DFT results

Compound & Space group & Case & Theory & Remark & Volume [Å³ per atom] & experiment \\
\hline
WMoO$_5$ & I4mm & - & DFT-PBEsol & - & 17.5 & - \\
Al$_7$N$_2$P$_4$As & R3m & - & MACE-MPA-0 (machine-learned potential) & - & 18.0 & - \\
ordered Ge$_{0.5}$Si$_{0.5}$O$_2$ & Cmmm & - & PET-OMAD-S+D3(BJ) (machine-learned potential) & - & 8.5 & - \\
Nb8TeSe3 & I4mm & - & rVV10 & - & 20.7 & - \\
Zn$_3$HgSe$_2$Te$_2$ & R3m & +2% uniaxial strain parallel to [1$\bar{1}$00] & MACE-MPA-0 (machine-learned potential) & - & 28.6 & - \\
magnesium selenide & P3m1 & - & DFT-r2SCAN & - & 26.3 & - \\
Pb3SnSe4 & R-3m & -2% biaxial strain in the (0001) plane & DFT-HSE06 & - & 28.2 & - \\
SnIn$_2$S & I$\bar{4}$2d & (001) biaxial strain, ε = +1.5% & DFT-PBEsol & - & 30.9 & - \\
Ti$_4$W$_2$C$_5$Si & P3m1 & - & PET-OMat-S (machine-learned potential) & - & 11.4 & - \\
Ba3Lu2Se6 & I4/mmm & - & r2SCAN+D3(BJ)-ATM & - & 32.6 & - \\
CaPd2Sn & R-3m & +1.5% uniaxial strain along [1-100] & PET-OMat-S (machine-learned potential) & - & 21.6 & - \\
BaInGa3 & I-4m2 & - & PET-MAD-S 1.6 (machine-learned potential) & - & 24.2 & - \\
cadmium germanium nitride & I$\bar{4}$m2 & - & DFT-r2SCAN & - & 20.4 & - \\
Ti$_3$B$_2$ & P4/mbm & - & HISS & - & 11.6 & - \\
silicon diselenide & P4$_2$/mnm & - & vdW-DF3-opt1 & - & 21.1 & SiSe2 (Ibam): volume = 28.25 Å³/atom (diffraction) \\
ZnNiAgLa & R3m & - & vdW-DF & - & 21.6 & - \\
SnScMg$_2$ & P4/mmm & (001) biaxial strain, ε = +2.4% & CHGNet 0.3.0 (machine-learned potential) & - & 22.4 & - \\
AgCuFr$_2$O$_4$ & Amm2 & +2% uniaxial strain parallel to [100] & DFT-PBEsol & - & 23.9 & - \\
Bi$_2$EuK$_3$S$_6$ & C2/m & - & DFT-r2SCAN & - & 27.3 & - \\
Be2SSe & P-4m2 & -1% biaxial strain in the (100) plane & SCAN & - & 15.5 & - \\
ZnIr$_3$Y$_2$ & R$\bar{3}$m & - & DFT-PBEsol & - & 17.4 & - \\
Nb$_2$Zr$_3$MoN$_6$ & P$\bar{6}$m2 & - & SCAN+rVV10 & - & 11.1 & - \\
Sn$_3$VS$_5$Se$_3$ & Pm & - & BEEF-vdW & doubtful: it relaxed to a cell whose proportions differ from the given one's by over 8% & 25.9 & - \\
Hg7S2Se2Te3 & R3m & - & DFT-PBEsol & - & 30.2 & - \\